| formula | space group | case | theory | result | lab value |
|---|---|---|---|---|---|
| Cr3Ge2O7Cl3 | R3m | (0001) surface | r2SCAN+U+rVV10 | surface formation energy 0.1 J/m^2 | - |
| ZnAl2GeP4 | I-4 | - | the study of doping limits (r2SCAN, against HSE06's band edges) | p-type pinning energy relative to the VBM 0.52 eV; depth of the n-type pinning level below the bottom of the conduction band 0.43 eV; lower of the n-type and p-type doping limits 0.43 eV | - |
| B₁₃C₃N₁₂ | P-3m1, #164 | - | DFT-r2SCAN | ΔE_f -1.1 eV per atom | - |
| CsHf₂Sc₅Te₁₂ | P-3, #147 | - | r2SCAN+rVV10 | net magnetization 0.0 μ_B/atom | - |
| Ba₆O₂₅Sr₄V₆ | P1, #1 | - | DFT-r2SCAN | compression modulus 49 GPa | - |
| ordered SrHf₀.₅Zr₀.₅O₃ | P2₁/c, #14 | - | r2SCAN, of the electrons alone, at long wavelengths | birefringence 0.009; n 2.040 | - |
| CuGa₄Rh₂(01-15) surface | R-3m, #166 | - | DFT-r2SCAN | surface formation energy 1.0 J/m^2 | - |
| AlBCuN₄P | I-4, #82 | - | DFT-r2SCAN | crystal density 4.56 g/cc; cohesion energy 5.31 eV per atom | - |
| Na18LiMg17RhBi17 | Pm | (001) surface | DFT-r2SCAN | adsorption energy of the undissociated CH₄ molecule with the r²SCAN meta-GGA -0.12 eV | - |
| NaGaSi | P4/nmm | (001) surface | DFT-r2SCAN | workfunction 2.5 eV | - |
| Bi₂Ge₂O₇ | Fd-3m, #227 | - | G0W0@r2SCAN (with r2SCAN's spin-orbit coupling added) | calculated G0W0+SOC direct band gap 4.13 eV; calculated E_g,dir − E_g (G0W0+SOC) 0.17 eV | - |
| Hf₄N₃Zn₂ | P6₃/mmc, #194 | - | DFT-r2SCAN | modulus of elasticity in shear 119 GPa; elastic modulus 290 GPa | - |
| BiO₆PZn₂ | Pnma, #62 | - | DFT-r2SCAN | volume per atom 12 Å^3/atom | - |
| Hf₂InNi₂Sb(101) surface | I-42d, #122 | no spin | DFT-r2SCAN | surface formation energy 2.0 J/m^2 | - |
| Sc2CSb | R-3m | (10-14) surface | DFT-r2SCAN | adsorption energy of the undissociated H₂ molecule with the r²SCAN meta-GGA -0.16 eV | - |
| ordered GeSe₀.₇₅S₀.₂₅ | Pmn2₁, #31 | - | DFT-r2SCAN | crystal density 5.03 g/cc; energy relative to competing phases 94 meV atom⁻¹; cohesion energy 3.42 eV per atom | - |
| La₄Rh₃ | I-43d, #220 | - | DFT-r2SCAN | ΔE_f -0.7 eV per atom | - |
| Mg3ZnTe4 | P-43m | - | DFT-r2SCAN | optical dielectric constant calculated with r2SCAN 5.57 | - |
| bismuth monotelluride | R-3m, #166 | - | DFT-r2SCAN | ΔE_f -0.1 eV per atom | BiTe (P-3m1): formation enthalpy -34 kJ/mol (298 K, EMF of concentration cells) |
| InN₃Sr₃ | P6₃/m, #176 | - | G0W0 with spin-orbit coupling | calculated band-gap energy 1.1 eV | - |
| Cr₂₂MnO₇₂V | Pm, #6 | - | r2SCAN+rVV10 | volume per atom 14 Å^3/atom | - |
| Ir₄MnOsRe₂ | Pmma, #51 | - | DFT-r2SCAN | ΔE_f -0.2 eV per atom | - |
| Ca2Rh2Al | Immm | - | DFT-r2SCAN | crystal density 5.09 g/cc; energy relative to competing phases 5 meV atom⁻¹; cohesion energy 4.40 eV per atom; D(E_F) 0.42 per eV per atom | - |
| Li₂NaO₁₂Si₄V | P2₁, #4 | - | DFT-r2SCAN | crystal density 2.93 g/cc; energy relative to competing phases 9 meV atom⁻¹; cohesion energy 5.88 eV per atom | - |
| ErHfN₂ | I4₁/amd, #141 | - | DFT-r2SCAN | compression modulus 233 GPa | - |
| BaPb2As2 | R-3m | - | DFT-HSE06 | calculated band-gap energy 0.1 eV | - |
| CoNi | R-3m, #166 | - | DFT-r2SCAN | modulus of elasticity in shear 107 GPa; elastic modulus 277 GPa | CoNi (fcc, Fm-3m): shear modulus 69.6 GPa, Young's modulus 183.4 GPa (tensile test) |
| Mg₄Mo₆O₁₅ | Fmm2, #42 | - | a switching path (energies and Berry phases in r2SCAN) | ideal switching field 91.2 MV/cm | - |
| CMoN₂Nb₂ | P-6m2, #187 | - | DFT-r2SCAN | compression modulus 339 GPa | - |
| Ga₂Mg₃O₈Sn | P2/m, #10 | - | DFT-HSE06 | net magnetization 0.0 μ_B/atom | - |
| CsTi18Mo3C18O6 | P-62m | - | DFT-r2SCAN | energy relative to competing phases 21 meV atom⁻¹; D(E_F) 0.20 per eV per atom | - |
| K₂O₂Sn | P-1, #2 | F_O | the study of a defect (r2SCAN, against HSE06's band edges, with one trapped carrier's self-interaction removed) | defect formation energy at mid-gap under the most favorable growth conditions 1.03 eV | - |